DFT results

gamma-GaSe [R3m] by hybrid DFT (HSE06) -> calculated smallest direct band-gap energy E_g,dir 1.86 eV; vs observed: band gap 2.1 eV (Photoluminescence)